Sr2TiSnO6 in P4mm was studied in MACE-MPA-0 (machine-learned potential), where its heat of formation equals -2.81 eV/atom. Zn₃Cd₃SSe₅ in P3m1 was studied in Stillinger-Weber (force field) (remark: without LO-TO splitting), where its top zone-centre optical mode equals 420 cm^-1. TaAs in I4₁md was studied in DFT-r2SCAN, where its elastic tensor component C44 equals 94.54 GPa, its ν_VRH equals 0.273, its vL (polycrystal) equals 5.123 km s⁻¹, its polycrystalline shear wave velocity equals 2.863 km s⁻¹ and its Debye temperature from elastic constants equals 366.0 K. hexagonal close-packed Al was studied in r²SCAN+rVV10, where its atomic volume equals 15.9 Å^3/atom. In the lab, Al (Fm-3m) shows a volume of 16.41 Å³/atom (diffraction). Within SevenNet-l3i5 (machine-learned potential), CsGe₃P₃ in Pmc2₁ (remark: doubtful: it relaxed to a cell whose proportions differ from the given one's by over 8%) is found to have a bulk modulus B of 19 GPa. WS₃ in P4/nmm was studied in DFT-PBE, where its atomic volume equals 33.0 Å^3/atom. Within PBE+D3(BJ), Hf₃Te₄ in R3̄m (biaxially strained by +0.75% in the (0001) plane) is found to have a lattice strain Δd/d0 of the (0001) planes of -0.313 %. Within DFT (LDA), ScInAlN3 in Imm2 (remark: doubtful: it includes the strain energy of another functional's geometry) is found to have a heat of formation of -1.22 eV/atom. Within PET-OMat-S (machine-learned potential), AlInPSb in R3m is found to have a bulk modulus B of 53 GPa. Within MACE-MPA-0 (machine-learned potential), ZrGeN₂ in P4/mmm is found to have a bulk modulus B of 151 GPa. Within DFT-PBEsol, MgPd₂Sr₂ in C2/c is found to have a computed VBM–CBM gap of 0.00 eV. ordered Ta₀.₅Nb₀.₅N in P3̄m1 was studied in DFT-PBE, where its heat of formation equals -1.11 eV/atom. MgZn2Te3 in P3m1 was studied in SevenNet-l3i5 (machine-learned potential), where its atomic volume equals 31.2 Å^3/atom. Within PET-OMat-S (machine-learned potential), CoRuMoTi in Pmmm is found to have a softest optical mode frequency at q = 0 (negative if unstable) of 81.68 cm^-1. Within DFT-PBEsol, V₂SrP₄O₁₄ in P1̄ (uniaxial strain ∥ [010]: -0.75%) is found to have a cell parameter a of 4.814 Å, a lattice parameter b of 7.068 Å, a c lattice constant of 7.870 Å, a calculated density of 3.473 g/cm3, an average nearest-neighbor distance ⟨dNN⟩ of 1.614 Å and a distance from vanadium to the closest atom in its first coordination shell of 1.931 Å. Within DFT-PBEsol, AlMn₂Sb in P2₁ (biaxially strained by +1.6% in the (100) plane) is found to have a net magnetic moment μ of 1.06 μB/atom. Within PBEsol0, In₂CuAgSe₂S₂ in P4̄ (biaxially strained by +0.8% in the (100) plane) is found to have a computed min. direct gap of 1.571 eV. Within DFT-PBE, TaScO₄ in P4̄m2 (remark: doubtful) is found to have an average electron effective mass of 0.69 m_0. Within DFT-r2SCAN, ordered Hf₀.₅Ti₀.₅Si in Pmmm is found to have an atomic volume of 15.9 Å^3/atom. Within DFT-PBE, ZnBaOSe in Pm (biaxially strained by +3% in the (001) plane) (remark: doubtful) is found to have a reciprocal of the direction-averaged inverse hole effective mass of 0.719 m_0 and a strain energy of 7.232 meV/atom. NiMgLi₂ in P4̄3m was studied in DFT-PBE, where its cell parameter a equals 6.196 Å. ScGe₂TaO₆ in Fm3̄m was studied in DFT-PBEsol (remark: doubtful), where its reciprocal of the direction-averaged inverse hole effective mass equals 1.543 m_0. Within EAM (force field), CsCl-type ZrCu (uniaxial strain ∥ [110]: +0.5%) is found to have an atomic volume of 16.8 Å^3/atom. CuCsH₄SO₅ in Cm was studied in DFT-PBE, where its atomic volume equals 13.6 Å^3/atom. AlGaInSb₃ in Cm was studied in PET-MAD-S 1.6 (machine-learned potential), where its G_VRH equals 24.55 GPa and its VRH-averaged elastic modulus E equals 62.63 GPa. Within DFT-PBE, Ca4PBiO in I4mm is found to have an atomic volume of 24.8 Å^3/atom. chalcopyrite InCuSe₂ in I4̄2d (at 2 GPa) was studied in SevenNet-l3i5 (machine-learned potential) (remark: without LO-TO splitting), where its top zone-centre optical mode equals 216 cm^-1. In experiments on InCuSe2 (I-42d) at ambient pressure, the highest zone-centre phonon is 212 cm⁻¹ (unpolarised far-infrared reflectivity). Within DFT (LDA), SbTiNbO₆ in P1̄ (biaxially strained by +1% in the (001) plane) is found to have a computed VBM–CBM gap of 2.19 eV. Within Stillinger-Weber (force field), ordered Cd₀.₇₅Zn₀.₂₅Se in Pm (at 2 GPa) is found to have an atomic volume of 25.5 Å^3/atom. ordered AlAs₀.₅Sb₀.₅ in F4̄3m was studied in DFT-PBEsol, where its atomic volume equals 26.0 Å^3/atom. Within DFT-PBE, Ba2PtAuAs2 in P-6m2 (+0.75% biaxial strain in the (11-20) plane) is found to have an electronic density of states near the Fermi level (within about 0.2 eV) of 0.344 states/eV per atom, a strain energy of 0.830 meV/atom and a mean biaxial stress (tension positive) of 0.640 GPa. NbMnAs₂ in P3̄m1 (biaxially strained by -2% in the (0001) plane) was studied in DFT (LDA), where its electronic density of states near the Fermi level (within about 0.2 eV) equals 0.568 states/eV per atom, its mean magnitude of the group velocity on the Fermi surface equals 2.891 10⁵ m/s, its DOS spin polarization near EF equals -11.75 % and its maximum spin magnetic moment on a single atom equals 1.965 Bohr magnetons.